DFT results

crystal & symmetry & case & functional & remark & result & experiment \\
\hline
NiAgAl3 & P3m1 & +1.2% biaxial strain parallel to (0001) & DFT-PBE & - & cell volume per atom 16.2 Å^3/atom & - \\
MnZrO3 & R-3 & uniaxial strain ∥ [1-100]: -1.6% & rigid-ion Morse (force field) & - & strain energy E_s 1.965 meV per atom; uniaxial stress σ (positive in tension) -3.076 GPa & - \\
hcp elemental barium & - & - & DFT-PBEsol & - & electronic density of states near the Fermi level (within about 0.4 eV) 1.681 states/eV per atom; orientationally averaged unscreened plasma frequency 2.521 eV; ħω_p,ab 2.569 eV; c-axis Drude plasma frequency 2.423 eV; direction-averaged ρλ 26.30 10⁻¹⁶ Ω m²; basal-plane ρλ 25.78 10⁻¹⁶ Ω m² & - \\
FeS & F-43m & - & DFT-PBE & - & electronic density of states near the Fermi level (within about 0.2 eV) 0.778 states/eV per atom; mean carrier speed at the Fermi energy 4.250 10⁵ m/s; spin polarisation near the Fermi level 24.46 %; highest spin moment of any atom 0.529 μB; energy difference ΔE with respect to the P63/mmc phase -45.25 meV per atom & FeS (hexagonal): ordered moment 4 μB (for Fe, neutron diffraction) \\
YAlO3 & R-3 & at 4 GPa & revPBE & - & computed direct gap E_g,dir 4.931 eV & - \\
Hg2Zn2S3Se & P3m1 & - & DFT-r2SCAN & doubtful: it includes the strain energy of another functional's geometry & ΔH_f -0.57 eV atom⁻¹ & - \\
In3GaAs2Sb2 & R3m & uniaxial strain ∥ [11-20]: -0.5% & vdW-DF-cx & - & computed bandgap energy 0.00 eV & - \\
SnSi4C5 & R3m & - & GFN1-xTB (tight binding) & - & computed direct gap E_g,dir 2.925 eV & - \\
zinc blende ZnSe & F-43m & -1.5% biaxial strain parallel to (001) & GW (G0W0@PBE) & - & computed direct gap E_g,dir 2.401 eV & unstrained ZnSe (F-43m): band gap 2.7 eV (bulk) \\
A15 V3Si & Pm-3n & +1% biaxial strain in the (111) plane, other dimensions held & DFT-PBEsol & - & electronic density of states near the Fermi level (within about 0.2 eV) 1.525 states/eV per atom; strain energy E_s 3.556 meV per atom; mean in-plane stress (negative in compression) 4.369 GPa & - \\
Lu2GaAlS5O & Cm & - & DFT-PBEsol & without LO-TO splitting & highest phonon wavenumber at q = 0 (without LO–TO splitting) 548 1/cm & - \\
CsCl-type rubidium iodide & Pm-3m & in the unit cell of KI & DFT-PBE & - & average nearest-neighbor distance ⟨d_NN⟩ 3.748 Å; mean distance between the rubidium site and the 8 closest atoms 3.748 Å & - \\
La3Ag3Si2Ge & P-6 & +0.5% biaxial strain in the (0001) plane & DFT-PBEsol & - & strain energy E_s 0.326 meV per atom; mean in-plane stress (negative in compression) 0.556 GPa & - \\
HfNiSi & F-43m & - & GW (G0W0@PBE) & - & computed bandgap energy 1.28 eV & - \\
Li2BiAsF12 & P-1 & +1% axial strain along [001] at fixed cross-section & HSE06@PBE & - & computed bandgap energy 4.89 eV & - \\
CdMg3O4 & Pm & - & DFT-PBE & - & cell volume per atom 13.5 Å^3/atom & - \\
Pb2ZrTiO6 & Amm2 & - & DFT-r2SCAN & - & cell volume per atom 13.7 Å^3/atom & - \\
olivine-type Mg2SnS4 & - & uniaxial strain ∥ [010]: +1.2% & HSE06@PBE & - & computed direct gap E_g,dir 3.078 eV & unstrained Mg2SnS4 (orthorhombic, Pnma): band gap 2.05 eV (approximate) \\
NaReS4 & I4_1/amd & - & DFT-PBE & - & mass per unit volume 3.204 g/cc; average nearest-neighbor distance ⟨d_NN⟩ 2.285 Å; lattice parameter along the a axis 6.944 Å; c 14.51 Å; mean distance between the sodium site and the 4 closest atoms 2.945 Å & - \\
Ba2ZrSnO6 & P4/mmm & -0.5% uniaxial strain along [100] & rSCAN & - & cell volume per atom 14.4 Å^3/atom & - \\
WC-type NbN & P-6m2 & -2.4% biaxial strain in the (0001) plane, other dimensions held & DFT-PBE & - & average nearest-neighbor distance ⟨d_NN⟩ 2.204 Å; minimum first-shell coordination distance d_min of Nb 2.204 Å; first-shell Nb bond distance (max.) 2.204 Å & - \\
Li2NbBiO6 & R3 & - & DFT-PBEsol & - & lattice parameter along the a axis 5.385 Å; c 30.50 Å; mass per unit volume 5.355 g/cc; average nearest-neighbor distance ⟨d_NN⟩ 1.949 Å; minimum first-shell coordination distance d_min of O 1.848 Å; first-shell O bond distance (max.) 2.310 Å & - \\
CuAu-type InGaP2 & - & - & DFT-PBEsol & - & electron effective mass 0.08 m0 & InGaP2 (alloy, F-43m): electron mass 0.092 m_e (film, optically detected cyclotron resonance) \\
In2Al3As5 & R3m & -3% biaxial strain in the (0001) plane & DFT-PBEsol & - & electron effective mass 0.06 m0 & - \\
gold & Fm-3m & uniaxial strain ∥ [001]: -1.6% & DFT-PBEsol & - & cell volume per atom 17.0 Å^3/atom & unstrained Au (Fm-3m): volume 16.96 Å³/atom (diffraction) \\
cubic perovskite cesium trichlorogermanate & - & - & GW (G0W0@LDA) & - & computed direct gap E_g,dir 1.868 eV & - \\
InGaO3 & R3c & - & DFT-PBE & doubtful: it includes the strain energy of another functional's geometry & ΔH_f -1.65 eV atom⁻¹ & - \\
Ba2RuNbO6 & P4/mmm & +1% biaxial strain parallel to (001) & DFT-r2SCAN & - & total magnetic moment per atom 0.12 μB/atom & - \\
magnesium germanium nitride & R3m & - & DFT-PBE & - & ΔH_f -0.33 eV atom⁻¹ & - \\
K5TeCl3 & P-62m & - & DFT (LDA) & - & cell volume per atom 42.3 Å^3/atom & - \\
Cs3CuO & P6_3/mmc & uniaxial strain ∥ [1-100]: +1% & PET-OMAD-S+D3(BJ) (machine-learned potential) & - & cell volume per atom 33.2 Å^3/atom & - \\
Hf3Zr3C2N2 & Pm & +1.6% biaxial strain parallel to (010) & PET-OMAD-S (machine-learned potential) & - & strain energy E_s 7.994 meV per atom; mean in-plane stress (negative in compression) 5.498 GPa & - \\